First-principles data

Ba$_{4}$Ag$_{3}$Ge$_{20}$ (Pm$\bar{3}$n) was studied in PBE+D3, where its average volume per atom equals 23.7 Å^3/atom. Experimentally, it has a volume of 23.59 Å³/atom (diffraction).

Within rVV10, AlI$_{3}$ (P2$_{1}$/c) is found to have an average volume per atom of 40.6 Å^3/atom. As measured, it has a volume of 41.17 Å³/atom (diffraction).

TlBiS$_{2}$ (R$\bar{3}$m) was studied in PBE0, where its calculated electronic band gap equals 1.56 eV. As measured, it has a band gap of 0.4 eV.

monoclinic CuF$_{2}$ was studied in DFT (PBEsol), where its formation enthalpy equals -1.48 eV atom⁻¹. When it is measured, the formation enthalpy is -533 kJ/mol, or -1.84 eV/atom.

Within DFT (PBE), Cu4O3 (I41/amd) is found to have an a-axis length of 5.926 angstrom and a lattice parameter c of 9.870 angstrom. In the lab, it shows a = 5.837, c = 9.932 Å (diffraction).

Within revPBE+D3, cubic NaClO$_{3}$ is found to have an a-axis length of 6.629 angstrom. In experiments on it, a = 6.58 Å (G0_1 (NaClO3 type), diffraction).

Na$_{2}$SO$_{3}$ (P$\bar{3}$) was studied in HSE06+D3, where its calculated electronic band gap equals 6.52 eV.

CsBa$_{2}$SnS$_{4}$Cl (P2$_{1}$/c) was studied in HSE06, corrected for spin-orbit coupling, where its calculated electronic band gap equals 3.74 eV. Measurements on CsBa2SnS4Cl (α, monoclinic) find a band gap of 2.6 eV.

beta-K$_{2}$SO$_{4}$ was studied in vdW-DF-cx, where its formation enthalpy equals -1.97 eV atom⁻¹. Experimentally, K2SO4 (Pnma) has a formation enthalpy of -342.66 kcal/mol (II, 298 K).

Within BLYP, Cs2AgBiCl6 double perovskite (Fm-3m) is found to have an average volume per atom of 35.1 Å^3/atom. Measurements on it find a volume of 31.43 Å³/atom (293 K, diffraction).

Within HSEsol, half-Heusler ZrCoSb is found to have a calculated smallest direct gap of 2.56 eV.

Within HSE06 hybrid DFT, Li$_{2}$In$_{2}$GeS$_{6}$ (Cc) is found to have an a-axis length of 12.311 angstrom, a unit cell dimension b of 7.186 angstrom, a lattice parameter c of 12.256 angstrom and a unit cell parameter beta of 109.96 deg. In experiments on it, a = 12.165, b = 7.084, c = 12.131 Å (single crystal, 296 K, single-crystal diffraction, on the paper's own axes).